Simulation summary

According to SevenNet-0 (machine-learned potential), LiSrCuCl<sub>6</sub> (P312, trigonal) has a volume per atom of 24.7 Å³/atom. At the GGA-PBEsol level, ordered Sc<sub>0.5</sub>In<sub>0.5</sub>N (P4/nmm, tetragonal) shows a volume per atom of 11.9 Å³/atom. At the HSE06 level, Ca3PtO4 (I4/mmm) shows a volume per atom of 13.7 Å³/atom. According to GGA-PBEsol, AgVF<sub>6</sub> (C2/m, monoclinic) ([010] axis strained uniaxially by +2%) has a volume per atom of 15.9 Å³/atom. At the GGA-PBEsol level, LaTi<sub>2</sub>Ga<sub>2</sub> (I4/mmm, tetragonal) shows a volume per atom of 20.6 Å³/atom. According to PET-OMAD-S (machine-learned potential), NaZnP (P-6m2, hexagonal) has a volume per atom of 20.3 Å³/atom. At the GGA-PBEsol level, VAuAl (P63/mmc) (remark: not the ground state) shows a volume per atom of 15.1 Å³/atom. According to PET-OMat-S (machine-learned potential), Sr<sub>2</sub>MnSeO<sub>6</sub> (I4/m, tetragonal) (remark: not the ground state) has a volume per atom of 12.5 Å³/atom. According to MACE-MPA-0 (machine-learned potential), W<sub>2</sub>Mo<sub>2</sub>GeSi<sub>7</sub> (P4mm, tetragonal) has a volume per atom of 13.7 Å³/atom. According to HISS, Pb<sub>2</sub>TiNbO<sub>6</sub> (P4/mmm, tetragonal) (biaxial ε<sub>∥</sub> = +2%, (001) plane) has a volume per atom of 12.9 Å³/atom. According to r²SCAN+rVV10, CoBi<sub>2</sub>O<sub>6</sub> (P-31m, trigonal) ([0001] axis strained uniaxially by +2.4%) has a volume per atom of 12.6 Å³/atom. According to r²SCAN+D3(BJ)-ATM+SOC, CaMgAu2Zn (F222) has a volume per atom of 20.4 Å³/atom. At the r²SCAN+rVV10+SOC level, Mg2Ni4AsP3 (Amm2) shows a volume per atom of 13.6 Å³/atom. According to PET-OMAD-S (machine-learned potential), C49 TiSi<sub>2</sub> (Cmcm, orthorhombic) has a volume per atom of 13.9 Å³/atom. Experiment gives TiSi2 (Fddd) a volume of 14.14 Å³/atom (diffraction). According to HSE06+D3, CuAuC<sub>8</sub>N<sub>6</sub> (Cm, monoclinic) has a volume per atom of 15.4 Å³/atom. At the HSE06 level, TiTaMoRu<sub>3</sub> (P3m1, trigonal) shows a volume per atom of 14.8 Å³/atom. According to LDA, AgAl<sub>5</sub> (Pmmm, orthorhombic) has a volume per atom of 15.9 Å³/atom. At the LDA level, CdIrNiPb (F-43m, cubic) shows a volume per atom of 16.0 Å³/atom. According to optB88-vdW, SrMgPtGe<sub>2</sub> (I-4m2, tetragonal) has a volume per atom of 21.0 Å³/atom. At the BEEF-vdW level, Cd6Se3STe2 (C2) shows a volume per atom of 32.0 Å³/atom. At the MACE-MPA-0 (machine-learned potential) level, Mo<sub>2</sub>N (R-3m, rhombohedral) shows a volume per atom of 11.9 Å³/atom. Experiment gives Mo2N (I41/amd) a volume of 11.76 Å³/atom (diffraction). At the HISS+SOC level, LaSnO (P4/nmm, tetragonal) shows a volume per atom of 23.2 Å³/atom. At the r²SCAN+D3(BJ)-ATM level, Zr<sub>2</sub>SSe<sub>2</sub>Te (Cm, monoclinic) shows a volume per atom of 26.9 Å³/atom. According to LDA, PdAl<sub>6</sub>Ge<sub>2</sub> (P-62m, hexagonal) has a volume per atom of 16.3 Å³/atom.